Computed values

Calculations on CuO (P42/mmc) with CHGNet 0.3.0 (machine-learned potential) yield a cell volume per atom of 11.1 Å^3/atom. In experiments on CuO (C2/c), the volume is 10.13 Å³/atom (diffraction).
Calculations on Cl substituting for S in a sheet of HfS2 (1 in 24) with DFT-PBE yield a calculated widest DOS gap near the Fermi level E_F of 1.335 eV and a calculated energy separation between the highest filled and lowest empty states of 0.000 eV.
With DFT-PBE, we obtain for tetragonal CsHF2 (I4/mcm) a calculated widest DOS gap near the Fermi level E_F of 6.517 eV and a calculated energy separation between the highest filled and lowest empty states of 6.517 eV.
With DFT-r2SCAN, we obtain for a sheet of SnPtSSe3 (remark: doubtful) an ionization potential (IP) of 5.89 eV.
With DFT-HSE06, we obtain for SnSSe (P3m1) a calculated minimum direct band gap of 1.815 eV.
With PET-OMat-S (machine-learned potential), we obtain for the (010) Sr2CuO3 surface (Immm) (3.9 Å slab) a specific surface energy of 0.84 J m⁻².
With DFT-r2SCAN, we obtain for iridium substituting for cobalt (Ir_Co) (site 2 of 2) in FeCo3PtNi3 (Pmm2) (doped with 16.7% iridium) an electronic DOS in a window of about ±0.4 eV centered on the Fermi energy of 0.925 states/eV per atom, a spin polarization P close to the Fermi level of -62.87 %, a total spin magnetic moment of the cell of 20.84 Bohr magnetons and a maximum local spin moment of 3.040 Bohr magnetons.
With DFT-PBEsol, we obtain for Mn2NiAuSb2 (R3m) a unit cell dimension a of 4.281 Å and a unit-cell edge length c of 21.33 Å.
Calculations on the (11-20) CuCrSe2 surface (R3m) (5.5 Å slab) with DFT-r2SCAN yield a vacuum work function of 5.18 eV.
Calculations on a (001) film of Nb3Au2 (~8 Å thick, outermost Au replaced by Zn) with PW91 yield an electronic DOS in a window of about ±0.2 eV centered on the Fermi energy of 1.003 states/eV per atom.
With AM05, we obtain for a neutral Ni vacancy in NiSi2 (Fm-3m) (24-atom cell) an electronic DOS in a window of about ±0.4 eV centered on the Fermi energy of 0.290 states/eV per atom.
With LAK, we obtain for the (10-10) MgTe surface (P6_3mc) (7.9 Å slab) a calculated E_gap of 2.65 eV. Experiment gives bulk MgTe (phase not stated) a band gap of 3.49 eV.
With HSE06+D3(BJ), we obtain for carbon substituting for nitrogen (C_N) (next to 3 Ga and 1 Sc) in Ga2ScN3 (P6_3mc) (substituted fraction x = 1/24) (remark: doubtful) a calculated widest DOS gap near the Fermi level E_F of 1.397 eV.
With MACE-MPA-0 (machine-learned potential), we obtain for In5GaAsN5 (Cm) a bulk modulus B_0 of 101 GPa.
With AM05, we obtain for In substituting for Sn (site 2 of 2) in Sn2Si3Ge5 (Cm) (1 in 6) an electronic DOS in a window of about ±0.4 eV centered on the Fermi energy of 0.108 states/eV per atom.
Calculations on P substituting for S (site 3 of 4) in HfSnS4 (P3m1) (1 in 16) with rev-vdW-DF2 (remark: doubtful) yield a total spin magnetic moment of the cell of 0.102 Bohr magnetons and a maximum local spin moment of 0.018 Bohr magnetons.
With DFT-PBEsol, we obtain for antimony substituting for silicon (Sb_Si) (next to 2 Co and 2 Ni) in CoNi2Si6 (Immm) (substituted fraction x = 1/24) a unit cell dimension a of 3.816 Å, a length of lattice vector b of 5.384 Å, a unit-cell edge length c of 11.45 Å, a mean distance between the dopant and its 4 nearest neighbours of 2.431 Å and a per-atom volume change ΔV/V_0 of 2.712 %.
With PBE+D3(BJ), we obtain for H4MgZnO4 (C2/m) a ΔE_f of -1.47 eV/atom.
With DFT-PBEsol, we obtain for the (001) surface of orthorhombic LaScO3 (Pnma) (8.5 Å film) a conduction band minimum below the vacuum level of 2.15 eV.
With DFT-PBE, we obtain for HfNbN2 (P3m1) a unit cell dimension a of 3.051 Å and a unit-cell edge length c of 5.559 Å.
Calculations on the (100) Hf3Zr2TiN6 surface (C2/m) (14.2 Å slab) with DFT-r2SCAN (remark: doubtful: it includes the strain energy of another functional's geometry) yield a specific surface energy of 2.86 J m⁻².
Calculations on Sr3CaSe4 (Pm-3m) with DFT-PBEsol yield a CBM effective mass of 0.37 m₀.
Calculations on In substituting for Pt in C15 CaPt2 (Fd-3m) (1 in 16) with DFT-PBE yield a ΔE_sub of 0.53 eV.
With DFT (LDA), we obtain for a (100) film of WMoSi4 (~8 Å thick ({001} of the parent tetragonal lattice), outermost Si replaced by Al) a vacuum work function of 3.48 eV.